Computed values

Calculations on TiSi<sub>3</sub>C<sub>4</sub> (R3m, #160) with r²SCAN yield a calculated bandgap energy of 1.3 eV.
With PBEsol, we obtain for Ba2CaB2Te2Se4 (P-1) an electron effective mass of 1.08 mₑ.
With PBEsol+D3(BJ), we obtain for the rubidium cadmium indium bromide RbCdInBr<sub>6</sub> (P312, #149) (remark: doubtful: it relaxed to a cell whose proportions differ from the given one's by over 8%) an enthalpy of formation of -1.3 eV atom⁻¹.
Calculations on Cs<sub>3</sub>TeO<sub>4</sub>Cl (P-43m, #215) with HSE06 yield a calculated lowest direct bandgap of 4.935 eV.
Calculations on zinc-blende Si<sub>0.5</sub>Ge<sub>0.5</sub> (+1.5% uniaxial strain along [110]) with PBE0 yield a calculated lowest direct bandgap of 3.166 eV.
With SevenNet-0 (machine-learned potential), we obtain for the potassium magnesium copper sulfide KMgCuS<sub>2</sub> (P2/c, #13) (+4.5% shear strain between [001] and [010]) an E<sub>strain</sub> of 0.988 meV per atom and a σ<sub>shear</sub> of 0.288 GPa.
Calculations on Hf2Ta2C3N (Pmmm) with PET-OMAD-S (machine-learned potential) yield a bulk modulus B of 266 GPa.
Calculations on α-MoB2 (P6/mmm) with HSE06 yield a density of electronic states g(E) within roughly 0.2 eV on either side of the Fermi level of 0.396 states/eV per atom and an average band velocity magnitude at E<sub>F</sub> of 7.654 10⁵ m/s.
Calculations on Cu<sub>3</sub>PSe<sub>4</sub> (P-43m, #215) with TM yield a density of electronic states g(E) within roughly 0.2 eV on either side of the Fermi level of 0.309 states/eV per atom.
With r²SCAN, we obtain for the yttrium tantalum arsenide YTaAs (I4/mmm, #139) (+0.75% biaxial strain in the (001) plane) a (001) out-of-plane strain of -0.465 %.
Calculations on Cu<sub>3</sub>Sn intermetallic (P6<sub>3</sub>/mmc, #194) (+3% biaxial strain in the (11-20) plane) with BEEF-vdW yield a density of electronic states g(E) within roughly 0.2 eV on either side of the Fermi level of 0.288 states/eV per atom, an E<sub>strain</sub> of 7.873 meV per atom and an average in-plane stress (tensile positive) of 3.203 GPa.
With r²SCAN, we obtain for Mg<sub>3</sub>BN<sub>3</sub> (P4/mmm, #123) (-0.8% biaxial strain in the (001) plane) a volume of 10 Å3/atom. Experimentally, unstrained Mg3BN3 (P63/mmc) has a volume of 12.46 Å³/atom (diffraction).
Calculations on the titanium molybdenum tantalum silicide TiMo<sub>2</sub>TaSi<sub>4</sub> (Pmm2, #25) (+1.5% uniaxial strain along [010]) with LAK yield a calculated bandgap energy of 0.0 eV.
With r²SCAN, we obtain for NaCa<sub>3</sub>Zn<sub>2</sub> intermetallic (P4mm, #99) (remark: without LO-TO splitting) a maximum zone-center phonon frequency (no LO-TO splitting) of 175 1/cm.
Calculations on Co2Al2PbSi (Imma) with r²SCAN+rVV10 yield a net spin moment of 0.2 μB per atom.
With PBEsol, we obtain for the scandium sulfide Sc<sub>3</sub>S<sub>2</sub> (R-3m, #166) (-1.2% uniaxial strain along [0001]) a bulk resistivity at room temperature of 93 μΩ·cm.